Computed values

[PBEsol+U] nickel orthovanadate (Cmce, orthorhombic): largest spin moment on one atom = 1.785 μB [experiment: ordered moment = 2.4 μB (single crystal, for Ni, 0.1 K, single-crystal neutron diffraction)]
[PBEsol+SOC] Cu1 Gd1 O2 (P63/mmc, hexagonal), -3% biaxial strain in the (0001) plane: largest spin moment on one atom = 6.715 μB, largest orbital moment on one atom, in size = 0.023 μB
[DFT (PBEsol)] Cd1 Fe3 (Cmmm, orthorhombic) (remark: doubtful: a reported test of magnetic order or of stability may not show what is said of it): largest spin moment on one atom = 2.528 μB
[vdW-DF2] orthorhombic copper germanate (remark: not the ground state): largest spin moment on one atom = 0.052 μB
[r²SCAN+rVV10] Te4 V1 W1 (R3m, rhombohedral): largest spin moment on one atom = 1.254 μB
[PBEsol+U] GdScO2 (R-3m), at 12 GPa: largest spin moment on one atom = 6.847 μB
[r²SCAN+D3(BJ)] V2S5 (C2/c): largest spin moment on one atom = 1.799 μB
[HISS] F6 O2 Rh1 (P-1, triclinic), at 2 GPa: largest spin moment on one atom = 1.294 μB
[hybrid DFT (HSE06)] Ge1 O4 V1 (I-4, tetragonal), -3% uniaxial strain along [001], other dimensions held: largest spin moment on one atom = 0.797 μB
[hybrid DFT (HSE06)] Cs1 Nd1 S2 (P63/mmc, hexagonal), +1.5% biaxial strain in the (0001) plane: largest spin moment on one atom = 2.992 μB, mean in-plane stress, positive in tension = 1.279 GPa
[PBEsol+SOC] Nb1 Re1 Se1 Te3 (P3m1, trigonal) (remark: doubtful: a missing or small moment may come from starting with too little spin, or none): largest spin moment on one atom = 0.149 μB
[HSEsol] Hf1 I6 V1 (C2/m, monoclinic): largest spin moment on one atom = 2.698 μB